DFT results

Formula; Space group; Method; Atomic volume [Å³ per atom]; experimental value
SrTaS3; Pnma; r2SCAN; 21.2; -
SrPdIn2Sn; I4mm; r2SCAN; 25.7; -
KNbOBr₂Cl₂; No. 5; r2SCAN+rVV10; 25.8; -
ErRu₂Si₂; No. 139; r2SCAN; 16.3; volume = 15.91 Å³/atom (diffraction)
Mg₃Pd₃Sn; No. 65; r2SCAN; 18.1; -
RhPt₄In; No. 12; r2SCAN; 15.7; -
La₈Ag₂Ga; No. 12; r2SCAN; 31.7; -
Sc₅Ga; No. 8; r2SCAN; 22.9; -